Simulation summary

[r2SCAN] CrB-type ZrNi: lattice parameter along the a axis = 3.266 angstrom, b = 10.022 angstrom, lattice parameter c = 4.044 angstrom; vs measured: a = 3.262, b = 9.972, c = 4.103 Å (orthorhombic Cmcm, 300 K, powder XRD, on the paper's own axes)
[r²SCAN+rVV10] RbBO2 [R-3c, No. 167]: lattice parameter along the a axis = 13.150 angstrom, lattice parameter c = 7.518 angstrom; vs measured: a = 13.21, c = 7.78 Å
[rVV10] NdN [Fm-3m, No. 225]: enthalpy of formation = -1.46 eV atom⁻¹; vs measured: formation enthalpy -73 kcal/mol, or -1.58 eV/atom (NaCl type)
[vdW-DF3-opt2] KBH4 [P4_2/nmc, No. 137]: lattice parameter along the a axis = 4.623 angstrom, lattice parameter c = 6.478 angstrom; vs measured: a = 4.684, c = 6.571 Å (diffraction)